Computed values

| compound | symmetry | system | functional | remark | calculated bandgap [eV] | expt. |
|---|---|---|---|---|---|---|
| NaLiAu2F8 | C2/m | - | DFT-PBEsol | - | 2.18 | - |
| ZnAl2GeO6 | P-3m1, trigonal | - | r2SCAN0 | - | 1.65 | - |
| NaLi2Lu3S6 | C2/m | - | AK13 | - | 3.38 | - |
| Ba2ZrSnO6 | Fm-3m, cubic | - | DFT-HSE06 | - | 5.87 | BaZr0.5Sn0.5O3 (alloy, Pm-3m): band gap 4.2 eV (UV-vis diffuse reflectance at room temperature) |
| Ru2Ga3 | I4/mmm | +1.5% uniaxial strain along [100] | DFT-r2SCAN | - | 0.00 | - |
| CsNaPH | P3m1, trigonal | at 2 GPa | PBEsol+D4 | - | 1.36 | - |
| Zr2AgIn | Cmmm, orthorhombic | - | HSEsol+SOC | - | 0.00 | - |
| Al2PAs | Pmc2_1, orthorhombic | at 2 GPa | TM | - | 1.71 | - |
| NiCu3Ag2 | P-3m1, trigonal | uniaxial [0001] strain of -1% | DFT-HSE06 | - | 0.00 | - |
| Ti3Si4C7 | R3m | - | r2SCAN+rVV10+SOC | - | 1.04 | - |
| K2NaGaI4 | P2/m, monoclinic | - | DFT-HSE06 | - | 3.86 | - |
| Cs2PbCl2At2 | I4/mmm, tetragonal | at 1.5 GPa | DFT-HSE06 | - | 2.93 | - |
| Cs2TiBr6 | Fm-3m | on the lattice of Cs2ZrBr6 | DD-r2SCANH | - | 4.15 | unstrained Cs2TiBr6 (vacancy-ordered perovskite, Fm-3m): band gap 1.8 eV (direct) |
| Cu3AuZn4 | P4/mmm, tetragonal | constrained to the Pt3AuZn4 lattice | DFT-HSE06 | - | 0.00 | - |
| Ta2O5 | Cmmm, orthorhombic | +3.6% (100) biaxial strain | DD-RSH-CAM+SOC | - | 4.52 | unstrained Ta2O5 (phase not stated): band gap 3.85 eV (crystalline) |
| AgCdGaSe3 | Cm, monoclinic | - | DFT-HSE06 | - | 0.84 | - |
| HfZr2Cu | P4/mmm | +1.6% biaxial strain in the (001) plane | sX-LDA | - | 0.00 | - |
| SnPbTe2 | P4/mmm, tetragonal | - | WC | doubtful: so small a gap may close between the k-points | 0.02 | - |
| HfSn2SSe5 | P3m1, trigonal | - | mBEEF | - | 0.80 | - |
| MgGeO3 ilmenite | - | -3% (10-10) biaxial strain | DFT-HSE06 | - | 6.27 | unstrained MgGeO3 (Pbca): optical gap 5.68 eV (polycrystal, 295 K, diffuse reflectance) |
| alpha-AlF3 | R-3c | - | DD-RSH-CAM | - | 15.49 | band gap 11.0 eV (approximate value) |
| Ca2Ge4AsP3 | Pm, monoclinic | strained +4.5% in shear between [010] and [001] | rev-vdW-DF2 | - | 0.00 | - |
| In3Al2As5 | R3m, rhombohedral | - | GW (G0W0@r2SCAN) | - | 1.09 | - |
| BaCuAs2 | R-3m, rhombohedral | constrained to the BaRhAs2 lattice | DFT-HSE06 | - | 0.00 | - |
| Si5C | P-6m2, hexagonal | uniaxial [1-100] strain of -2% | DFT-HSE06 | - | 0.00 | - |
| ZnY2Sc | P4/mmm, tetragonal | - | DFT-HSE06 | - | 0.00 | - |
| AgI | Cmme, orthorhombic | - | SCAN0 | - | 3.79 | AgI (P63mc): band gap 2.8 eV |
| SnSi7 | Amm2, orthorhombic | uniaxial [001] strain of +2.25% | MS2 | - | 0.46 | - |
| Zr2TaSe4Te2 | P3m1, trigonal | - | HSE06+D3(BJ) | - | 0.00 | - |
| rock-salt TiC | Fm-3m | -0.75% uniaxial strain along [001] | HSE03 | - | 0.00 | - |
| CsRb2MgCl5 | Immm | - | PBE0 | - | 6.73 | - |
| TlInSe2 | R3m | - | HLE17 | - | 0.92 | TlInSe2 (I4/mcm): band gap 1.1 eV |